DFT results

| Crystal | Symmetry | System | Method | Mean atomic volume [Å³/atom] | measured |
|---|---|---|---|---|---|
| Cd3 Mg1 Se2 Te2 | Cmmm | - | BEEF-vdW | 27 | - |
| Ba1 O8 Se2 Tl2 | R3̄m | - | HSE | 18 | - |
| Pd2Pb | P63/mmc | -2% biaxial strain in the (0001) plane | GGA-PBEsol | 17 | - |
| hcp Li | P6₃/mmc | - | MEAM (force field) | 21 | volume 21.34 Å³/atom (78 K, diffraction) |
| Rh5Sn3 | Cmmm | -2.4% biaxial strain in the (001) plane | PET-MAD-S 1.6 (machine-learned potential) | 16 | - |
| C₄H₇BrINS₂ | Cc | -3% [100] uniaxial strain | r2SCAN+D3(BJ) | 14 | unstrained C4H7BrINS2 (Cc): volume 14.56 Å³/atom (293 K, diffraction) |
| P8 Si3 Sn3 | Pm | - | GGA-PBEsol | 23 | - |
| Bi2 Cd1 O6 | C2/m | - | MACE-MPA-0 (machine-learned potential) | 14 | Bi2 Cd1 O6 (P321): volume 13.93 Å³/atom (diffraction) |
| As2 Au4 Sc1 | P4₂/mnm | - | MACE-MPA-0 (machine-learned potential) | 20 | - |
| Hg6S4SeTe | P3m1 | -1% uniaxial strain along [11-20] | r²SCAN | 28 | - |
| Al1 Sb1 Sn1 | P3̄m1 | - | BLYP | 35 | - |
| β-Bi₂O₃ | - | +0.5% [110] uniaxial strain | GGA-PBEsol | 17 | unstrained Bi2O3 (P-421c): volume 16.88 Å³/atom (diffraction) |
| Hg2 Mg1 Te4 Zn1 | P4̄m2 | -0.5% [001] uniaxial strain | HSE | 33 | - |
| HfNb2WC3 | R3m | at 6 GPa | r²SCAN | 12 | - |
| MgLi2SnS4 | I-42m | - | r²SCAN | 22 | - |
| NdPt2Zn3 | P6/mmm | - | r²SCAN | 18 | - |
| Ru1 Si1 Ti1 | Pnma | - | GGA-PBEsol | 14 | Ru1 Si1 Ti1 (Ima2): volume 14.16 Å³/atom (diffraction) |
| Au1 Sb2 Si4 | C2/m | ε_biax = -2% in the (001) plane | DFT-LDA | 20 | - |
| In3 S4 Sb1 Te2 | Cm | - | HSE | 33 | - |
| Ba1 Bi1 P1 Ru2 | I4mm | - | r²SCAN | 23 | - |
| Li2 Si1 Te3 | Imm2 | - | r²SCAN | 30 | - |
| Al8 Au1 | I4/mmm | ε_biax = +1.5% in the (100) plane | MACE-MPA-0 (machine-learned potential) | 17 | - |
| Ir1 Si1 V1 | P6̄2m | - | MACE-MPA-0 (machine-learned potential) | 14 | - |
| Br2 Cl4 Hf3 | P3m1 | ε_biax = -1.5% in the (0001) plane | HSE06+D3 | 22 | - |
| Ag1 Ge2 Ti1 | P4/nmm | - | HSE03 | 17 | - |
| O10 Sr4 Zr3 | I4/mmm | - | PET-MAD-S 1.6 (machine-learned potential) | 15 | - |
| In2 Rh1 | Fm3̄m | - | rSCAN | 21 | - |
| Pb2 S1 Se3 Sn2 | P3m1 | - | GGA-PBEsol | 33 | - |
| C10 Hg1 Mn2 O10 | P1̄ | ε_biax = +4.5% in the (010) plane | rVV10 | 16 | unstrained C10 Hg1 Mn2 O10 (P-1): volume 16.19 Å³/atom (diffraction) |
| F6 Mo1 Na2 | P3̄1m | ε_biax = -0.75% in the (101̄0) plane | r²SCAN | 13 | - |
| Co4 Fe4 Ni1 Pt1 | Amm2 | -3% [001] uniaxial strain | GGA-PBEsol | 11 | - |
| N3 Zr4 | R3m | ε_biax = +0.8% in the (0001) plane | DFT-LDA | 13 | - |